[HSE06] ordered Ba₀.₅Sr₀.₅O (R3̄m): theoretical energy gap = 4.00 eV
[r²SCAN] TaV₅Si₂ (P4̄m2): theoretical energy gap = 0.00 eV
[HSE06] Ga₃Te₂Se (Cmcm): theoretical energy gap = 1.26 eV; vs expt.: Ga3Te2Se (alloy, C2/m): band gap 1.78 eV (nanostructure, room-temperature photoluminescence)
[evGW0] CdGeS (Imm2): theoretical energy gap = 0.89 eV
[HSE06] BeCoSbS₂ (Pca2₁): theoretical energy gap = 1.67 eV
[G0W0 with spin-orbit coupling] ZnGeN₂ (Pna2₁): theoretical energy gap = 3.19 eV; vs expt.: ZnGeN2 (beta-NaFeO2-type orthorhombic, Pna21): band gap 3.4 eV (powder, UV-vis diffuse reflectance)
[DD-RSH-CAM with spin-orbit coupling] BaGeSi (P3m1): theoretical energy gap = 0.69 eV
[DD-RSH-CAM with spin-orbit coupling] BeGaBSe₄ (I4̄): theoretical energy gap = 3.37 eV
[G0W0 with spin-orbit coupling] Pb₃Ta₄O₁₃ (R3m): theoretical energy gap = 4.31 eV
[HSE06] Lu₃InO₆ (Ia3̄): theoretical energy gap = 3.96 eV
[HSE06] Ca₃SnTe₄ (P4/mmm): theoretical energy gap = 0.97 eV
[r²SCAN] SrPt₃Ga₆ (P2₁/m): theoretical energy gap = 0.00 eV
[HSE06] ordered Mg₀.₅Zn₀.₅Se (Pmc2₁): theoretical energy gap = 2.94 eV
[HSE06] TeSeO4 (Ima2): theoretical energy gap = 4.30 eV
[HSE06] As₂Te₂Se (P2₁/c): theoretical energy gap = 0.87 eV; vs expt.: As2Te2Se (amorphous): optical gap 1.2 eV (absorption gap extrapolated to 0 K)
[r²SCAN] MgV₂N₃ (R3̄m): theoretical energy gap = 0.00 eV
[HSE06] InO (I4/mmm): theoretical energy gap = 1.64 eV
[r²SCAN] LiGd₃W₃SiO₁₆ (P4̄): theoretical energy gap = 3.95 eV
[r²SCAN] Tl₂LaAgTe₃ (Cmcm): theoretical energy gap = 0.96 eV
[HSEsol] ordered Mg₀.₂₅Cd₀.₇₅SiP₂ (Cc): theoretical energy gap = 2.33 eV
[r²SCAN+rVV10] BeSeO₄ (I4̄): theoretical energy gap = 5.14 eV
[HSE06] PbThTeO₆ (P2₁2₁2₁): theoretical energy gap = 4.09 eV
[r²SCAN] Mo₅IrB₄ (P4/m): theoretical energy gap = 0.00 eV
[TASK] anti-bixbyite Mg₃N₂: theoretical energy gap = 3.08 eV; vs expt.: band gap 2.8 eV (anti-bixbyite)